Calculated properties

CoRhAs2 (Pmc21) was studied in PET-OMat-S (machine-learned potential), where its formation energy per atom equals -0.37 eV/atom.
Within DFT-PBEsol, double perovskite Pb₂FeMoO₆ is found to have a formation energy per atom of -1.48 eV/atom.
TiRuRhTl (F4̄3m, No. 216) was studied in MS1, where its D(E) averaged from about 0.2 eV below to about 0.2 eV above EF equals 0.185 states/eV per atom and its average vF equals 2.947 10⁵ m/s.
YCuS2 (C2/m) was studied in HSE12s (remark: without LO-TO splitting), where its highest optical phonon frequency at Γ equals 329 cm⁻¹.
Within DFT (r2SCAN), Li₂V₂Se₃S (P3m1, No. 156) is found to have an atomic volume of 16.4 Å^3/atom.
Within DFT (r2SCAN), Mg3P2O8 (Cmce) (on the lattice of Mg3V2O8) (remark: doubtful) is found to have a hole effective mass mh* harmonically averaged over directions of 2.993 m0.
sederholmite (nickel monoselenide) was studied in DFT (r2SCAN), where its θD from elastic constants equals 243.4 K.
strontium hafnium selenide (I4/mcm, No. 140) was studied in DD-RSH-CAM, where its calculated E_gap equals 1.37 eV.
A sheet of ZnCl2 (+1.5% biaxial strain in its plane) was studied in DFT (LDA), where its lowest zone-center optical phonon frequency (negative if imaginary) equals 131.1 cm⁻¹.
Ga₃N₂Sb (R32, No. 155) was studied in rVV10, where its calculated E_gap equals 0.62 eV.
Pt2CuSi (Fmmm) was studied in v2-sregTM, where its D(E) averaged from about 0.2 eV below to about 0.2 eV above EF equals 0.277 states/eV per atom.
HfWSi2C4 (P3m1) (P3m1 order with 30% unlike pairs) was studied in PET-OMAD-S (machine-learned potential), where its bulk elastic modulus equals 196 GPa.
Rb4CuAu3O8 (Cm) (at 1.5 GPa) was studied in DFT-PBEsol, where its atomic volume equals 19.7 Å^3/atom.
AlB₂N₂Sb (P3m1, No. 156) was studied in OFR2, where its D(E) averaged from about 0.2 eV below to about 0.2 eV above EF equals 0.146 states/eV per atom.
Within PET-OMat-S (machine-learned potential), chromium titanium aluminium carbide (P6₃/mmc, No. 194) is found to have a stiffness matrix element C44 of 131.7 GPa, a Poisson's ratio from the Hill-averaged bulk and shear moduli of 0.196, a polycrystalline P-wave velocity of 7.848 km/s, a polycrystalline shear wave velocity of 4.824 km/s and a θD from elastic constants of 713.5 K.
CuS₂C₂O₆H₆ (P1̄, No. 2) was studied in DFT (r2SCAN), where its calculated E_gap equals 1.28 eV.
Within TM, Zn2AgS4 (Fd-3m) (remark: doubtful: it includes the strain energy of another functional's geometry) is found to have a formation energy per atom of -0.10 eV/atom.
Within MACE-MPA-0 (machine-learned potential), CaMg₂Hf₉O₃ (P3̄m1, No. 164) is found to have a formation energy per atom of -0.91 eV/atom.
Cs₆AgAuS₂ (P6̄m2, No. 187) was studied in DFT-PBEsol (remark: without LO-TO splitting), where its highest optical phonon frequency at Γ equals 223 cm⁻¹.
anti-CdI2-type ditantalum carbide was studied in hybrid DFT (HSE06), where its D(E) averaged from about 0.2 eV below to about 0.2 eV above EF equals 0.210 states/eV per atom and its average vF equals 5.091 10⁵ m/s.
AlGa (R-3m) was studied in DFT (r2SCAN), where its D(E) averaged from about 0.2 eV below to about 0.2 eV above EF equals 0.367 states/eV per atom and its average vF equals 15.15 10⁵ m/s.
Within DFT (r2SCAN), TaWS₅ (C2/c, No. 15) is found to have an atomic volume of 21.5 Å^3/atom.
Within DFT-PBEsol, Ti₄Co₃IrAs₄ (P4̄3m, No. 215) is found to have a median optical excitation energy of 3.185 eV.
Within hybrid DFT (HSE06), MnHfF₆ (Fm3̄m, No. 225) (moments at tetrahedral angles) is found to have a magnetic moment of 0.00 Bohr magnetons per atom.
dithallium oxide (R3̄m, No. 166) was studied in DFT (LDA), where its atomic volume equals 21.4 Å^3/atom. Experimentally, Tl2O (R-3m) has a volume of 22.51 Å³/atom (diffraction).
ordered Ba₀.₂₅Sr₀.₇₅O (Pm3̄m, No. 221) was studied in TASK, where its hole effective mass mh* harmonically averaged over directions equals 0.937 m0.
Within hybrid DFT (HSE06), Y2Zn2Cd (P4/mbm) is found to have a formation energy per atom of -0.40 eV/atom.
MnCo₇ (Fm3̄m, No. 225) (biaxial ε∥ = +1%, (110) plane) was studied in SevenNet-l3i5 (machine-learned potential), where its atomic volume equals 10.6 Å^3/atom.
β-cristobalite SiO2 (I-42d) was studied in MACE-MPA-0 (machine-learned potential), where its modulus of rigidity (Hill average) equals 30.12 GPa, its Hill Young's modulus EH equals 64.38 GPa, its stiffness matrix element C11 equals 89.43 GPa, its stiffness matrix element C12 equals -40.70 GPa, its stiffness matrix element C13 equals 14.05 GPa and its stiffness matrix element C33 equals 86.52 GPa. Measurements on SiO2 (amorphous, fused quartz) find a Young's modulus of 73 GPa. Measurements on SiO2 (amorphous, silica glass) find a shear modulus of 31.2 GPa.
Within hybrid DFT (HSE06), Pd7Al (I4/mmm) is found to have a formation energy per atom of -0.42 eV/atom.
Within WC, BaGa₂B₂O₇ (Cmcm, No. 63) is found to have a calculated Eg^dir of 4.156 eV.
trirutile magnesium ditantalate (biaxially strained by -4.5% in the (001) plane, cell otherwise fixed) was studied in DFT (r2SCAN), where its hole effective mass mh* harmonically averaged over directions equals 1.693 m0, its energy relative to the unstrained structure equals 70.32 meV/atom and its ⟨σ∥⟩ (tension positive) equals -24.39 GPa.